Calculated properties

DFT (r2SCAN) gives ordered Mg0.6Zn0.4O (R-3m) (at 4 GPa) a mean lattice thermal conductivity at 300 K of 13.15 W/(m K), a lattice thermal conductivity across the c axis at 300 K of 15.34 W/(m K), a lattice thermal conductivity along the c axis at 300 K of 8.772 W/(m K) and a mean lattice thermal conductivity at 300 K with a single isotope of each element of 13.62 W/(m K).
PET-OMAD-S (machine-learned potential) predicts that chalcopyrite zinc silicon diarsenide has a mean lattice thermal conductivity at 300 K of 19.71 W/(m K), a lattice thermal conductivity across the c axis at 300 K of 19.97 W/(m K), a lattice thermal conductivity along the c axis at 300 K of 19.20 W/(m K) and a mean lattice thermal conductivity at 300 K with a single isotope of each element of 20.43 W/(m K). In the lab, it shows a thermal conductivity of 14 W/(m K) (300 K) and a thermal conductivity of 14 W/(m K) (298 K).